crystal, symmetry, measured, method, V/N [Å³ per atom]
Co15Ni2Pb, "P4/nmm, tetragonal", -, DFT-r2SCAN, 11.9
Zr2MoO7, "P21/c, monoclinic", -, DFT-r2SCAN, 12.0
alpha-dimanganese silicate, -, volume 11.61 Å³/atom (diffraction), r2SCAN+U, 11.6
Cr3Nb9S16, "C2/m, monoclinic", -, DFT-r2SCAN, 17.6
Cs24Th11PoSe36, Cm, -, HSEsol, 36.9
ReB, P-6m2, -, DFT-r2SCAN, 10.6
LiNi8Ga3O16, C2, -, DFT-r2SCAN, 9.7
ScAlV2O6, "R3, rhombohedral", -, DFT-HSE06, 10.0
corundum-type gallium sesquioxide, -, "Ga2O3 (C2/m): volume 10.44 Å³/atom (273 K, diffraction)", DFT-r2SCAN, 9.6
CsAlTe2, "C2/c, monoclinic", -, DFT-r2SCAN, 42.1
RbCu9ZnMnSb4S13, "C2, monoclinic", -, DFT-HSE06, 21.0
LiSr2Zn2GaN4, "Cm, monoclinic", -, DFT-r2SCAN, 13.2
HfAuIn, "F-43m, cubic", -, DFT (LDA), 21.2
YbGa7Al7SiAs16, C2, -, DFT-HSE06, 23.5
AgSb2O6, "C2/c, monoclinic", -, DFT-r2SCAN, 12.9
Cs6Ta3Ni3Zn4As10, "P-4m2, tetragonal", -, DFT-r2SCAN, 26.1